{"compound": "alpha-quartz silicon dioxide", "system": "(0001) surface, t_film = 5.5 Å", "method": "DFT-LDA", "calculated band gap [eV]": 3.56, "observed": "bulk SiO2 (quartz, P3121): band gap 9.0 eV (approximate)"}
{"compound": "HfTaTe4", "space_group": "P2/m", "system": "sheet, 1 layer", "method": "PBE+D3(BJ)", "calculated band gap [eV]": 0.00}
{"compound": "indium gallium sulfide (InGaS₃)", "space_group": "R32, #155", "system": "(101̄0) surface, t_film = 7.3 Å", "method": "HSE06@PBE", "calculated band gap [eV]": 2.43, "observed": "bulk InGaS3 (P61): band gap 2.73 eV (imaging spectroscopic ellipsometry)"}
{"compound": "zinc-blende ZnSe", "space_group": "F4̄3m, #216", "system": "(110) surface, t_film = 10.0 Å", "method": "GGA-PBE", "calculated band gap [eV]": 1.92, "observed": "ZnSe (F-43m): band gap 2.7 eV (p-type)"}
{"compound": "intermetallic AuCuSn₂", "space_group": "Imm2, #44", "system": "(010) surface, t_film = 5.2 Å", "method": "r²SCAN", "calculated band gap [eV]": 0.00}
{"compound": "HfTiN", "space_group": "Cmmm", "method": "GGA-PBE", "calculated band gap [eV]": 0.00}
{"compound": "beta-Ga2Se3", "space_group": "Cc", "system": "(010) surface, 5.8 Å film", "method": "HSE06@PBE", "calculated band gap [eV]": 2.25, "observed": "bulk Ga2Se3 (β, Cc): band gap 2.04 eV (77 K, indirect, electroabsorption)"}
{"compound": "wurtzite gallium(III) phosphide", "method": "HSE06@PBE", "calculated band gap [eV]": 2.17, "observed": "GaP (wurtzite, P63mc): band gap 2.13 eV (nanostructure, 4 K)"}
{"compound": "indium gallium aluminum nitride (InGaAlN₃)", "space_group": "P2₁, #4", "method": "B3LYP", "calculated band gap [eV]": 3.51}
{"compound": "wurtzite gallium(III) antimonide", "space_group": "P6₃mc, #186", "system": "(112̄0) surface, t_film = 10.7 Å", "method": "PBE+D3", "calculated band gap [eV]": 0.88, "observed": "GaSb (P63mc): band gap 0.84 eV (nanostructure, monochromated valence EELS onset)"}
{"compound": "Ca2PbO4", "space_group": "Pbam", "system": "(010) surface, 9.7 Å film", "method": "GGA-PBEsol", "calculated band gap [eV]": 1.70, "observed": "bulk Ca2PbO4 (orthorhombic, Pbam): band gap 2.94 eV (powder)"}
{"compound": "CsTlClI", "space_group": "P4mm, #99", "system": "(110) surface, t_film = 14.1 Å", "method": "HSE06@PBE", "calculated band gap [eV]": 3.71}
{"compound": "BiSbSTe₂", "space_group": "R3m, #160", "system": "2D form, 2 layers thick", "method": "PBE+D3(BJ)", "calculated band gap [eV]": 0.48}
{"compound": "ZrPbGeSiO8", "space_group": "I-4", "method": "B3LYP", "calculated band gap [eV]": 3.19}
{"compound": "ordered Na₀.₅Li₀.₅Si₂N₃", "space_group": "Cm, #8", "method": "DFT-LDA", "calculated band gap [eV]": 4.55}
{"compound": "ordered GaTe₀.₅Se₀.₅", "space_group": "P6₃mc, #186", "system": "2D form, 1-layer slab", "method": "rev-vdW-DF2", "calculated band gap [eV]": 1.16, "observed": "GaTe0.5Se0.5 (alloy, monoclinic, C2/m): band gap 1.8 eV (nanostructure, photoluminescence)"}
{"compound": "indium(II) sulfide (InS)", "space_group": "P6̄m2, #187", "system": "2D form, 2 layers thick", "method": "PBE0@PBE", "calculated band gap [eV]": 2.79, "observed": "bulk InS (orthorhombic, Pnnm): band gap 1.9 eV"}
{"compound": "BiSbSeTe₂", "space_group": "R3m, #160", "system": "2D form, 2 layers thick", "method": "DFT-LDA", "calculated band gap [eV]": 0.37}
{"compound": "MoSTe", "system": "sheet", "method": "HSE", "calculated band gap [eV]": 1.95}
{"compound": "CdZnO2", "space_group": "P3m1", "system": "(11-20) surface, 6.7 Å film", "method": "GGA-PBEsol", "calculated band gap [eV]": 0.91}
{"compound": "wurtzite Si₀.₅Ge₀.₅", "system": "(112̄0) surface, hydrogen-terminated film, 7.9 Å thick", "method": "HSE06@PBE", "calculated band gap [eV]": 2.32, "observed": "Si0.5Ge0.5 (alloy, amorphous): optical gap 1.45 eV (film, hydrogenated a-Si,Ge:H, about 50 at.% Ge, glow discharge, Tauc plot)"}
{"compound": "ordered Ge₀.₇₅Si₀.₂₅", "space_group": "Imm2, #44", "system": "(010) surface, hydrogen-terminated film, 6.5 Å thick", "method": "r²SCAN", "calculated band gap [eV]": 1.12}
{"compound": "ordered In₀.₆Al₀.₂Ga₀.₂P", "space_group": "Cm, #8", "method": "HSE06@PBE", "calculated band gap [eV]": 1.95}
{"compound": "ordered BaTe₀.₂₅S₀.₇₅", "space_group": "Pm3̄m, #221", "method": "PBE0@PBE", "calculated band gap [eV]": 3.31}